Calculated properties

ordered InP0.75As0.25 (I-42m) by LDA => bulk modulus K 69 GPa
H2CdO2 (P-3m1), -2.4% biaxial strain in the (0001) plane, other dimensions held by GW (G₀W₀@PBE) => calculated minimum direct energy gap 3.955 eV
ordered GaP0.75As0.25 (P-4m2) by PBEsol => zero-frequency electronic refractive index (directional average) 3.366
CaCN2 (R-3m), +1.6% biaxial strain in the (0001) plane by r2SCAN => mean atomic volume 14.9 Å3/atom [experiment: unstrained CaCN2 (R-3m): volume = 14.54 Å³/atom (diffraction)]
Al2SbAs (P-4m2) by PBE => ΘD (elastic) 325.0 K
AuLuGe (P63mc), +1.5% biaxial strain in the (0001) plane by PBEsol => energy relative to the unstrained structure 6.575 meV per atom, half-trace of the in-plane stress tensor (compression negative) 3.555 GPa
zinc-blende BP (F-43m), -2% uniaxial strain along [111] by MACE-MPA-0 (machine-learned potential) => energy relative to the unstrained structure 4.993 meV per atom, uniaxial normal stress (compression negative) -6.914 GPa
ordered Si0.5Sn0.5 (P63mc), +2.25% biaxial strain in the (0001) plane, other dimensions held by PBEsol => energy relative to the unstrained structure 12.16 meV per atom, half-trace of the in-plane stress tensor (compression negative) 3.086 GPa
zinc-blende ZnS (F-43m), +1.2% biaxial strain in the (001) plane by Stillinger-Weber (force field) => wavenumber of the lowest-lying optical phonon at the Brillouin zone centre (negative if imaginary) 468.3 1/cm
ordered Ba0.5Sr0.5Pd2As2 (Cmmm) by PBEsol => density 7.882 g/cc, ⟨dNN⟩ 2.703 angstrom, lattice parameter a 6.245 angstrom, b-axis lattice constant 10.30 angstrom, unit cell dimension c 6.223 angstrom, average distance between Sr and its 16 nearest neighbours 3.378 angstrom
MoRu (P-3m1) by PET-OMAD-S (machine-learned potential) => mean atomic volume 14.4 Å3/atom
alpha′-Ag3In (Pm-3m), at 7.5 GPa by PBEsol => mean atomic volume 16.7 Å3/atom [experiment: Ag3In (Pm-3m) at ambient pressure: volume = 17.79 Å³/atom (diffraction)]